Computed values

| crystal | symmetry | system | functional | remark | result | experiment |
|---|---|---|---|---|---|---|
| B3GaAlSb5 | R3m | - | AM05 | - | density of states within about 0.2 eV of the Fermi energy 0.077 states/eV per atom | - |
| In2 N1 P1 | R3m | - | r²SCAN+SOC | - | density of states within about 0.2 eV of the Fermi energy 0.074 states/eV per atom | - |
| Zr2Ag3 | P4/nmm | -1% biaxial strain in the (100) plane | r²SCAN+SOC | - | density of states within about 0.2 eV of the Fermi energy 0.587 states/eV per atom | - |
| Ta-Nb-W compound Ta2NbW5 | Pmm2 | - | r²SCAN+SOC | - | density of states within about 0.2 eV of the Fermi energy 0.777 states/eV per atom | - |
| As1 Si1 Sr1 Zn2 | I4mm | - | HSE06 | - | density of states within about 0.2 eV of the Fermi energy 0.343 states/eV per atom | - |
| B2 TiRu | Pm-3m | -4.5% uniaxial strain along [111] | r²SCAN | - | density of states within about 0.2 eV of the Fermi energy 0.228 states/eV per atom; avg. Fermi velocity vF 7.566 10⁵ m/s; energy relative to the unstrained structure 24.94 meV per atom; uniaxial stress σ (positive in tension) -12.77 GPa | - |
| V-Ni compound VNi | P2_1/m | +1.6% uniaxial strain along [010] | r²SCAN+rVV10 | - | density of states within about 0.2 eV of the Fermi energy 1.167 states/eV per atom; avg. Fermi velocity vF 2.573 10⁵ m/s; energy relative to the unstrained structure 3.034 meV per atom; uniaxial stress σ (positive in tension) 5.119 GPa | - |
| NbWV2Si4 (niobium tungsten vanadium silicide) | Pmm2 | on the lattice of NbWTi2Si4 | HISS | - | density of states within about 0.2 eV of the Fermi energy 0.367 states/eV per atom | - |
| Cu2HgSnSeTe3 | Cm | - | SG4 | - | density of states within about 0.2 eV of the Fermi energy 0.083 states/eV per atom | - |
| Zr4TiZn | P4/mmm | - | LDA | - | density of states within about 0.2 eV of the Fermi energy 1.096 states/eV per atom | - |
| cubic Laves phase NbCo2 | - | - | HSE06 | - | density of states within about 0.2 eV of the Fermi energy 0.883 states/eV per atom | - |
| In-Ga-Zn compound InGa2Zn | P4/mmm | - | PBEsol | - | density of states within about 0.2 eV of the Fermi energy 0.398 states/eV per atom; elastic constant C11 59.61 GPa; elastic constant C12 48.39 GPa; elastic constant C13 59.06 GPa; elastic constant C33 50.83 GPa; elastic constant C44 11.70 GPa | - |
| CoNiAgIr | Pmm2 | +0.5% uniaxial strain along [010] | MS-PBEl | - | density of states within about 0.2 eV of the Fermi energy 0.877 states/eV per atom; avg. Fermi velocity vF 3.190 10⁵ m/s; spin polarization near the Fermi level -37.04 %; maximum spin magnetic moment on a single atom 2.064 Bohr magnetons; energy relative to the unstrained structure 0.106 meV per atom; uniaxial stress σ (positive in tension) 1.027 GPa | - |
| B11 TiAg | P4/nmm | +1.6% uniaxial strain along [110] | SCAN | - | density of states within about 0.2 eV of the Fermi energy 0.377 states/eV per atom; avg. Fermi velocity vF 4.560 10⁵ m/s; energy relative to the unstrained structure 1.255 meV per atom; uniaxial stress σ (positive in tension) 1.477 GPa | - |
| PtV2Si2 (platinum vanadium silicide) | P4/mbm | - | r²SCAN+rVV10 | - | density of states within about 0.2 eV of the Fermi energy 0.790 states/eV per atom | - |
| Ca1 Mn2 N1 Si2 | I4/mmm | - | r²SCAN | not the ground state | density of states within about 0.2 eV of the Fermi energy 0.516 states/eV per atom; spin polarization near the Fermi level -42.75 %; maximum spin magnetic moment on a single atom 2.586 Bohr magnetons | - |
| Au-Ag-Sn compound AuAg4Sn | C2/m | - | PBEsol | - | density of states within about 0.2 eV of the Fermi energy 0.282 states/eV per atom | - |
| V2O3 (vanadium oxide) | Immm | - | r²SCAN | - | density of states within about 0.2 eV of the Fermi energy 0.455 states/eV per atom; free-carrier plasma energy averaged over all directions 2.760 eV; bulk resistivity × MFP, directional mean 16.60 10⁻¹⁶ Ω m² | V2O3 (R-3c): plasma energy 1.34 eV (in the basal plane, with a mid-infrared band fitted separately, at 200 K, from reflectance in the basal plane, on a single crystal) |
| CoPt2Si6 (cobalt platinum silicide) | P-3m1 | - | SCAN | - | density of states within about 0.2 eV of the Fermi energy 0.166 states/eV per atom | - |
| PbHgBe2Te4 | P3m1 | - | r²SCAN | - | density of states within about 0.2 eV of the Fermi energy 0.226 states/eV per atom | - |
| Pd-Fe compound Pd2Fe7 | P-31m | on the lattice of Co2Fe7 | HSEsol | - | density of states within about 0.2 eV of the Fermi energy 0.386 states/eV per atom; spin polarization near the Fermi level -58.99 %; maximum spin magnetic moment on a single atom 2.848 Bohr magnetons | - |
| VIn2F4 (vanadium indium fluoride) | I4/mmm | - | r²SCAN | - | density of states within about 0.2 eV of the Fermi energy 0.548 states/eV per atom; spin polarization near the Fermi level 58.33 %; elastic constant C11 1.13 GPa; elastic constant C12 -29.81 GPa; elastic constant C13 23.39 GPa; elastic constant C33 63.95 GPa | - |
| TaPt5 | C2/m | - | HSE06 | - | density of states within about 0.2 eV of the Fermi energy 0.429 states/eV per atom | - |
| BaGe2 (barium germanide) | R-3m | - | rev-vdW-DF2 | - | density of states within about 0.2 eV of the Fermi energy 0.225 states/eV per atom; avg. Fermi velocity vF 4.088 10⁵ m/s | - |
| Ti-Cu-Al compound Ti2CuAl3 | R-3m | - | PBEsol+SOC | - | density of states within about 0.2 eV of the Fermi energy 0.970 states/eV per atom; maximum spin magnetic moment on a single atom 0.181 Bohr magnetons; maximum on-site orbital magnetic moment (absolute value) 0.003 Bohr magnetons | - |
| Y-Cu-Au compound Y2CuAu | Fm-3m | - | PBEsol+U | - | density of states within about 0.2 eV of the Fermi energy 0.563 states/eV per atom; avg. Fermi velocity vF 4.339 10⁵ m/s | - |
| C1 N1 Ta2 | P3m1 | -3% biaxial strain in the (0001) plane, other dimensions held | PBEsol | - | density of states within about 0.2 eV of the Fermi energy 0.540 states/eV per atom; avg. Fermi velocity vF 3.885 10⁵ m/s; energy relative to the unstrained structure 36.86 meV per atom; mean biaxial stress (tension positive) -15.80 GPa | - |
| Sc-Zr-Ru-Co compound ScZrRuCo | P4mm | - | PBEsol | - | density of states within about 0.2 eV of the Fermi energy 0.416 states/eV per atom; avg. Fermi velocity vF 3.457 10⁵ m/s; Voigt–Reuss–Hill shear modulus 70.83 GPa; Young's modulus E in the Hill approximation 185.0 GPa; elastic constant C11 295.3 GPa; elastic constant C12 102.3 GPa | - |
| As1 Ga2 In2 Sb3 | P3m1 | -3% biaxial strain in the (0001) plane | LDA | - | density of states within about 0.2 eV of the Fermi energy 0.113 states/eV per atom; energy relative to the unstrained structure 19.21 meV per atom; mean biaxial stress (tension positive) -3.543 GPa | - |
| Ti-Ta-Mo-Al compound TiTaMoAl | Pmmm | - | PBEsol | doubtful: it relaxed to a cell whose proportions differ from the given one's by over 8% | density of states within about 0.2 eV of the Fermi energy 0.851 states/eV per atom; avg. Fermi velocity vF 3.308 10⁵ m/s; Voigt–Reuss–Hill shear modulus 62.53 GPa; Young's modulus E in the Hill approximation 168.0 GPa; free-carrier plasma energy averaged over all directions 4.421 eV; bulk resistivity × MFP, directional mean 10.06 10⁻¹⁶ Ω m² | - |
| S2 Se4 Ti3 | P3m1 | - | LDA | - | density of states within about 0.2 eV of the Fermi energy 0.319 states/eV per atom | - |
| PtRh3 | Pm-3m | - | r²SCAN | - | density of states within about 0.2 eV of the Fermi energy 1.522 states/eV per atom; avg. Fermi velocity vF 4.295 10⁵ m/s; free-carrier plasma energy averaged over all directions 9.532 eV; bulk resistivity × MFP, directional mean 3.284 10⁻¹⁶ Ω m² | - |